Computed values

| compound | symmetry | system | theory | result | lab value |
|---|---|---|---|---|---|
| ordered In₀.₅Ga₀.₅Te | P6̄m2 | - | PBE+D3 | lowest zone-center optical phonon frequency (negative if imaginary) 30.34 1/cm | - |
| Li3PS4 | I-42m | - | r²SCAN | atomic volume 19.4 Å³/atom | - |
| Lu₄S₅O | Cm | - | MACE-MPA-0+D3(BJ) (machine-learned potential) | bulk elastic modulus 82 GPa | - |
| tetragonal BaTiO₃ | - | at 4 GPa | MACE-MPA-0 (machine-learned potential) | atomic volume 13.0 Å³/atom | BaTiO3 (P4mm) at ambient pressure: volume 12.86 Å³/atom (diffraction) |